First-principles data

| Crystal | Symmetry | Case | Method | Remark | Theoretical band gap [eV] | measured |
|---|---|---|---|---|---|---|
| Hf3VC4 (hafnium vanadium carbide) | No. 221 | - | rev-vdW-DF2 | - | 0.00 | - |
| CdZn2S3 (cadmium zinc sulfide) | No. 44 | - | GLLB-SC | - | 2.86 | - |
| ZrSiC2 | No. 186 | - | LDA | - | 0.61 | - |
| HfZrSn2Se8 (hafnium zirconium tin selenide) | - | two-dimensional structure, uniaxial strain of +2.4% parallel to the shortest primitive vector | PBEsol | - | 0.00 | - |
| BaCd2P2 (barium cadmium phosphide) | No. 164 | - | HSE06 | - | 1.51 | band gap 1.46 eV (powder, photoluminescence) |
| MgTiO3 (magnesium titanium oxide) | No. 99 | at p = 15 GPa | GW (G₀W₀@PBE) | - | 3.90 | MgTiO3 (geikielite, R-3) at ambient pressure: band gap 3.7 eV |
| Na2ScBiSb (sodium scandium bismuth antimonide) | No. 129 | (001)-plane biaxial strain: +1.6% | PBE | - | 0.00 | - |
| Mo2S3Se | P3m1 | +3% uniaxial strain along [1-100] | GFN1-xTB (tight binding) | doubtful: it relaxed to a cell whose proportions differ from the given one's by over 8% | 0.61 | Mo2S3Se (alloy, P63/mmc): optical gap 1.79 eV (1 layer, photoluminescence) |
| Sc2InN3 (scandium indium nitride) | No. 164 | shear strain of +3.6% between the [0001] and [1-100] directions | PBE | - | 0.45 | - |
| CuScAsCl | No. 160 | constrained to the CuAlAsCl lattice | r2SCAN+rVV10 | - | 0.00 | - |
| W2SSe3 | P3m1 | +0.5% uniaxial strain along [1-100] | PBE+D3(BJ) | - | 0.79 | - |
| PtPd2NiSi4 (platinum palladium nickel silicide) | No. 6 | - | PBEsol | - | 0.00 | - |